Simulation summary

In₂Al (space group #15), Ga substituting for Al (GaAl), 1 in 8 by PBEsol → substitution energy -0.18 eV
InSbSe₂ (space group #166) by LDA → theoretical occupied-unoccupied gap 0.000 eV
BaSr2FeO5 (space group Immm), (010) surface, 11.7 Å film by PBEsol+DMFT → largest lasting magnetic moment of any d shell in the paramagnetic regime 4.473 μB, maximum instantaneous local moment of a d shell 4.531 μB
Ga₂AlBAs₄ (space group #160) by r²SCAN+D4 → atomic volume 20.3 Å³/atom
Zr₆SnBi₂(101̄0) surface (space group #189), 6.7 Å film by r²SCAN → mean nearest-neighbor separation 2.914 Å, height difference between the highest and lowest nuclei in the film 4.650 Å, minimum atomic pair distance r_min 2.848 Å
Ca2BiAsO6 (space group Cmc21) by MACE-MPA-0+D3(BJ) (machine-learned potential) → atomic volume 14.8 Å³/atom; vs lab value: volume = 14.75 Å³/atom (diffraction)
ordered Hf₀.₅Zr₀.₅InN₂ (space group #74) by HSE06 (remark: doubtful: it includes the strain energy of another functional's geometry) → alloy formation enthalpy from the P4/nmm parent compounds HfInN₂ and ZrInN₂ -2.415 meV per atom
delta-elemental chromium by HSE06 → mean density of states in a window of roughly ±0.4 eV centred on EF 0.377 states/eV per atom